Calculated properties

Formula  Symmetry  Case  Theory  Remark  Result  expt.
Sn2HfSiO8  Imm2  -  mBEEF  -  calculated Eg^dir 2.760 eV  -
D019 YAl3  P63/mmc  -  DFT (PBEsol)  doubtful  density of states N(E) averaged over approximately EF ± 0.2 eV 0.340 states/eV per atom  -
Mg2GeZn2O5  R3m  -  DFT (PBEsol)  -  hole conductivity effective mass (directional harmonic mean) 2.604 m_0  -
TiPS  Immm  -  PET-OMat-S (machine-learned potential)  -  min. optical phonon freq. at Γ (imag. as negative) 171.9 cm^-1  -
FeNi3Al4  P4/mmm  +2.4% biaxial (100) strain at constant perpendicular cell length  EAM (force field)  without LO-TO splitting  maximum zone-center phonon frequency (no LO-TO splitting) 258 cm^-1  -
Zr2WS6  C2/m  -  DFT-LDA  -  formation energy from the elements -1.49 eV per atom  -
BaZrSb2O8  P-3m1  -  HSE06 hybrid DFT  -  calculated band gap Eg 4.44 eV  -
V2NbFe  P4/mmm  -  r2SCAN meta-GGA  doubtful  cell parameter a 3.053 angstrom; c lattice constant 6.136 angstrom; ρ 7.278 g/cm3; mean nearest-neighbour distance 2.620 angstrom  -
EuMn2P2  P-3m1  -  DFT (PBEsol)  -  net magnetic moment μ 2.07 μ_B/atom  -
M-type LuTaO4  C2/c  -  AM05  -  calculated band gap Eg 3.91 eV  -
GeS  P3m1  -  HSE06 hybrid DFT  -  calculated band gap Eg 1.10 eV  GeS (Pnma): band gap = 1.59 eV (single crystal, room-temperature absorption)
Ni3AuIn4  Im-3m  -  MACE-MPA-0 (machine-learned potential)  -  min. optical phonon freq. at Γ (imag. as negative) -34.05 cm^-1  -